Computed values

formula; symmetry; system; method; result; experimental value
CaZn₂Sb₂; P-3m1; -; HSE06; calculated least direct gap 0.51 eV; band gap = 0.26 eV (polycrystal, thermal gap from the Seebeck maximum)
Cd2ZnTeO6; P21/c; -; r2SCAN; electronic permittivity by r2SCAN 4.47; -
CaGeS₂; P2₁/m; -; an optimally tuned hybrid with spin-orbit coupling; calculated band gap 2.0 eV; -
YGaAl; P-6m2; -; LDA; formation energy -0.7 eV/atom; -
CdAs₂O₆ (cadmium metaarsenate); P-31m; -; HSE06; calculated least direct gap 4.64 eV; -
NaLuHg2O4; P2/c; -; r2SCAN; "density 8.48 g/cm³; energy above competing phases 9 meV/atom; cohesive energy 3.97 eV/atom"; -
Tl₂ZrS₃; P2₁/m; -; r2SCAN; electron effective mass 1.29 m_e; -
Sr₂(BH₄)I₃; P3m1; -; r2SCAN; "density 3.64 g/cm³; energy above competing phases 30 meV/atom; cohesive energy 3.37 eV/atom"; -
NaGeNbO5; P21/c; -; HSE06; calculated least direct gap 4.87 eV; -
Y₂Pt₂In; P4/mbm; -; r2SCAN; "width of the hyperbolic range of photon energy 0.00 eV; chroma C* 4; lightness L* 77; redness a* 0.00; yellowness b* 4; least plasma energy over polarisations 4.25 eV"; -
Bi2CdTe4; R-3m; -; HSE06; calculated least direct gap 0.79 eV; -
Li2YSn; Fm-3m; -; r2SCAN; "density 4.74 g/cm³; energy above competing phases 116 meV/atom; cohesive energy 3.10 eV/atom; states at Fermi level 0.33 per eV per atom"; -
KTcO₄ (potassium pertechnetate); I4₁/a; temperature: 300; Boltzmann equation in PET-MAD, on a structure that the potential relaxed and DFT didn't; "share of the lattice thermal conductivity that is tunnelling between modes at 300 K by the Boltzmann equation in a learned potential 23 %; share of the heat-carrying phonons' scattering that is by four-phonon collisions at 300 K by the Boltzmann equation in a learned potential 26 %; free path beyond which half of the heat is carried at 300 K by the Boltzmann equation in a learned potential 6.5 nm"; -
α-cesium lead iodide; -; -; r2SCAN+rVV10; volume 49 Å³/atom; CsPbI3 (Pnma): volume = 44.39 Å³/atom (293 K, diffraction)
Cs3AsO4; Pnma; -; r2SCAN+rVV10; volume 23 Å³/atom; volume = 23.30 Å³/atom (diffraction)
Li₄MnOF₄; I4/mmm; -; r2SCAN+U; magnetic moment 0.0 μB/atom; -
CaTi₂N₃; P-3m1; -; PET-MAD, harmonic, on a structure that the potential relaxed and DFT didn't; "lowest optical phonon at Γ (negative if imaginary) by a learned potential 164 cm⁻¹; highest phonon at Γ without the LO shift by a learned potential 660 cm⁻¹; lowest phonon among the waves that double the cell (negative if imaginary) by a learned potential 106 cm⁻¹; most imaginary phonon (negative, or 0 if there is none) by a learned potential 0 cm⁻¹; top of the phonon spectrum by a learned potential 664 cm⁻¹; mean phonon frequency by a learned potential 372 cm⁻¹"; -
Rb₂Te₃; Cmc2₁; -; r2SCAN; formation energy -0.9 eV/atom; -
CsBrF; I4/mmm; -; GW (G₀W₀@r2SCAN); calculated band gap 5.5 eV; -
Li₂CdAl; F-43m; -; PBEsol; resistivity at 300 K of a square wire 8 nm wide 19.6 μΩ cm; -
Ta2Sn; Pnma; -; r2SCAN; "density 14.10 g/cm³; energy above competing phases 53 meV/atom; cohesive energy 6.35 eV/atom; states at Fermi level 0.43 per eV per atom"; -
Au₅Ga₄Sb₃; R-3m; -; r2SCAN+rVV10, from the optical spectrum; plasma energy of the free electrons 5.70 eV; -
InTeCl (indium telluride chloride); Pnnm; -; r2SCAN+rVV10; volume 32 Å³/atom; -
SbAsO₄; P2₁/m; -; r2SCAN+D4; "lowest optical vibration at Γ 40 cm⁻¹; highest vibration at Γ, with the longitudinal shift 946 cm⁻¹; least principal static permittivity 6.04"; -